1. Ti₂W₅Tc (P4/mmm, #123): a learned potential, harmonic, on a structure that the potential relaxed and DFT didn't lowest optical phonon at Γ (negative if imaginary) by a learned potential 65 cm⁻¹, highest phonon at Γ without the LO shift by a learned potential 311 cm⁻¹, lowest phonon among the waves that double the cell (negative if imaginary) by a learned potential 24 cm⁻¹, most imaginary phonon (negative, or 0 if there is none) by a learned potential 0 cm⁻¹, top of the phonon spectrum by a learned potential 311 cm⁻¹, mean phonon frequency by a learned potential 183 cm⁻¹
2. TlBSe₃ (Cc, #9): r²SCAN+rVV10 volume 24.0 Å³ per atom [experiment: volume = 24.00 Å³/atom (diffraction)]
3. YZnSi (P6₃/mmc, #194): r²SCAN+rVV10 density 5.21 g/cm³, energy above competing phases 8 meV/atom, cohesive energy 4.35 eV/atom, states at Fermi level 0.44 per eV per atom
4. Ta2MoOs (Fm-3m): r2SCAN meta-GGA net moment 0.00 μB per atom
5. CsZn2AsH2 (P-3m1): r²SCAN+rVV10 energy of formation -0.22 eV per atom
6. KAgO (Ibam, #72): r²SCAN+rVV10 net moment 0.00 μB per atom
7. Ni₃CuZn₄ (I4/mmm, #139): r2SCAN meta-GGA density 8.84 g/cm³, cohesive energy 3.18 eV/atom, states at Fermi level 0.312 per eV per atom
8. double perovskite barium ytterbium niobate: r2SCAN meta-GGA calculated band gap 0.89 eV